Calculated properties

SnPtCe (P-62m, #189) was studied in DFT (r2SCAN), where its m(Ce) equals 0.99 Bohr magnetons. In experiments on SnPtCe (Pnma), the ordered moment is 0.84 μB (for Ce, the root mean square of a modulated moment, at 2 K, by neutron diffraction, on a single crystal). Within DFT (r2SCAN), Ta2CoCaN4 (Cmcm, #63) is found to have an avg. Bader charge (Ca) of 1.48 e, an avg. Bader charge (Co) of 0.64 e, an avg. Bader charge (Ta) of 2.33 e and an avg. Bader charge (N) of -1.70 e. PtFeSr4O8 (Cmmm, #65) was studied in r2SCAN+U, where its modulus of the Fe atomic spin moment with SO coupling equals 3.72 Bohr magnetons, its modulus of the Pt atomic spin moment with SO coupling equals 0.19 Bohr magnetons and its total spin moment M_spin with spin–orbit coupling (SOC) equals 4.78 μB per formula unit. CrB-type PtTh was studied in DFT (r2SCAN), where its reflectance dip wavelength equals 440 nm and its R at the reflectance dip equals 37 %. Within r2SCAN+U, ZnNiO5As (Pnma, #62) is found to have an avg. Bader charge (Zn) of 1.38 e, an avg. Bader charge (Ni) of 1.52 e, an avg. Bader charge (As) of 2.85 e and an avg. Bader charge (O) of -1.15 e. RuCaGe2 (P2_1/m, #11) was studied in DFT (r2SCAN), where its PDOS(EF) of calcium 3d orbitals per eV per atom of Ca equals 0.30, its PDOS(EF) of ruthenium 4d orbitals per eV per atom of Ru equals 0.69, its PDOS(EF) of germanium 4s orbitals per eV per atom of Ge equals 0.039 and its PDOS(EF) of germanium 4p orbitals per eV per atom of Ge equals 0.24. Within r2SCAN+rVV10, AuSr2As2 (C2/m, #12) is found to have a number of electrons in occupied 5d states per Au atom of 9.7, a normalized first moment of the occupied Au 5d projected density of states about EF of -5.46 eV, a number of electrons in occupied 4s states per As atom of 1.8, a normalized first moment of the occupied As 4s projected density of states about EF of -11.07 eV, a number of electrons in occupied 4p states per As atom of 4.4 and a normalized first moment of the occupied As 4p projected density of states about EF of -2.84 eV. Ga5Au3Ca2 (Cmc2_1, #36) was studied in DFT (r2SCAN), where its first-neighbor distance r(Au–Ga) equals 2.59 Å, its distance between nearest gallium atoms equals 2.63 Å, its first-neighbor distance r(Ca–Au) equals 2.99 Å and its first-neighbor distance r(Ca–Ga) equals 3.04 Å. Ag5CuBr8 (I-4) was studied in r2SCAN+U+rVV10, where its ρλ along the worst axis equals 84.9 ×10⁻¹⁶ Ω m² and its current spin polarisation P equals -15 %. ZnCoFeNb (F-43m, #216) was studied in DFT (r2SCAN) (remark: metallic, and in good metals electrons carry most of the heat), where its Pugh's ductility index (B/G) equals 1.87, its compressional wave velocity equals 5.60 km s⁻¹, its transverse speed of sound equals 3.13 km s⁻¹, its average elastic wave velocity vm equals 3.49 km s⁻¹, its θD equals 439 K and its lower limit of lattice thermal conductivity equals 1.2 W m⁻¹ K⁻¹. MnFe3Cr2(PO4)6 (P1) was studied in r2SCAN+U, where its elastic modulus c45 equals -3.2 GPa, its elastic modulus c46 equals 8.4 GPa and its elastic modulus c56 equals 17.6 GPa. Within r2SCAN+rVV10, CuYBaSe3 (Cmcm, #63) is found to have a ΔEf of -1.86 eV atom⁻¹. Within DFT (r2SCAN), RuAsTe (P2_1, #4) is found to have an avg. Bader charge (Ru) of -0.02 e, an avg. Bader charge (As) of -0.07 e and an avg. Bader charge (Te) of 0.09 e. Within DFT (r2SCAN), Au6Ba2Ge (P-3m1, #164) is found to have an avg. Bader charge (Ba) of 1.35 e, an avg. Bader charge (Au) of -0.49 e and an avg. Bader charge (Ge) of 0.23 e. Within DFT (r2SCAN), NiIr (C2/m) is found to have an elastic modulus c46 of -29.7 GPa. BiCa2SrN (P4/mmm, #123) was studied in r2SCAN+rVV10, where its number of electrons in occupied 6s states per Bi atom equals 1.8, its Bi 6s-band center vs. VBM (occupied states) equals -10.47 eV, its number of electrons in occupied 6p states per Bi atom equals 4.9, its Bi 6p-band center vs. VBM (occupied states) equals -1.97 eV, its number of electrons in occupied 2p states per N atom equals 4.9 and its N 2p-band center vs. VBM (occupied states) equals -1.59 eV. Zr2FeCu (P4/mmm) was studied in DFT (r2SCAN), where its imaginary dielectric function ε2 (interband only) at 3 eV equals 14 and its imaginary dielectric function ε2 (interband only) at 5 eV equals 9.1. HgYCsI6 (C2, #5) was studied in r2SCAN+rVV10, where its avg. Bader charge (Cs) equals 0.84 e, its avg. Bader charge (Y) equals 1.98 e, its avg. Bader charge (Hg) equals 0.50 e and its avg. Bader charge (I) equals -0.55 e. Within DFT (r2SCAN), Ga4Pd2RhSr (R-3m, #166) is found to have an imaginary dielectric function ε2 (interband only) at 0.5 eV of 39, an imaginary dielectric function ε2 (interband only) at 0.75 eV of 31, an imaginary dielectric function ε2 (interband only) at 1 eV of 22, an imaginary dielectric function ε2 (interband only) at 1.25 eV of 23, an imaginary dielectric function ε2 (interband only) at 1.5 eV of 19 and an imaginary dielectric function ε2 (interband only) at 2 eV of 11. Within DFT (r2SCAN), Pd5Ba (P6/mmm, #191) is found to have a ρλ along the worst axis of 14.9 ×10⁻¹⁶ Ω m². Within r2SCAN+rVV10, Nb3Te5 (P1) is found to have a total spin moment M_spin with spin–orbit coupling (SOC) of 0.27 μB per formula unit. Within DFT (r2SCAN), TiCo4Pt (F-43m) is found to have a modulus of the Ti atomic spin moment with SO coupling of 0.74 Bohr magnetons, a modulus of the Co atomic spin moment with SO coupling of 1.91 Bohr magnetons, a modulus of the Pt atomic spin moment with SO coupling of 0.26 Bohr magnetons and a total spin moment M_spin with spin–orbit coupling (SOC) of 6.50 μB per formula unit. Within r2SCAN+rVV10, Ta2Te3 (P2_1/m, #11) is found to have a first-neighbor distance r(Ta–Te) of 2.74 Å. Within DFT (r2SCAN), TiMn3S6 (R3, #146) is found to have an average QTAIM atomic volume of Mn of 10.4 Å³, an average QTAIM atomic volume of Ti of 9.1 Å³ and an average QTAIM atomic volume of S of 23.8 Å³. Within DFT (r2SCAN), ScAg2AsSe4 (Imma, #74) is found to have a B0 of 71 GPa. BaCa6V4O17 (R-3m) was studied in DFT (r2SCAN), where its B0 equals 90 GPa. monazite EuPO4 was studied in DFT (r2SCAN), where its Pugh's ductility index (B/G) equals 1.96, its compressional wave velocity equals 5.84 km s⁻¹, its transverse speed of sound equals 3.22 km s⁻¹, its average elastic wave velocity vm equals 3.59 km s⁻¹, its θD equals 468 K and its lower limit of lattice thermal conductivity equals 1.3 W m⁻¹ K⁻¹. Within r2SCAN+U, AlNi4Li5O10 (P1, #1) is found to have a me* of 3.80 m_0. Within r2SCAN+U, CrKCl2F (P4/mmm, #123) is found to have a Cr quadrupolar coupling magnitude of 24.4 MHz, a highest ν_NQR(Cr) of 12.2 MHz, a Cl-site Vzz of 8.23 ×10²¹ V/m², a quadrupole asymmetry parameter for chlorine of 0.35, a Cl quadrupolar coupling magnitude of 16.3 MHz and a highest ν_NQR(Cl) of 8.29 MHz. Ti4Ge2CN (P-3m1, #164) was studied in DFT (r2SCAN), where its imaginary dielectric function ε2 (interband only) at 3 eV equals 15 and its imaginary dielectric function ε2 (interband only) at 5 eV equals 11. Pd8GeTe2 (C2/m) was studied in DFT (r2SCAN), where its N(EF) with SOC equals 0.37 per eV per atom. Within r2SCAN+rVV10, C11H13N5 (P-1) is found to have a number of electrons in occupied 2p states per C atom of 2.8, a C 2p-band center vs. VBM (occupied states) of -4.78 eV, a number of electrons in occupied 1s states per H atom of 0.7, a H 1s-band center vs. VBM (occupied states) of -5.64 eV, a number of electrons in occupied 2p states per N atom of 3.5 and a N 2p-band center vs. VBM (occupied states) of -4.00 eV.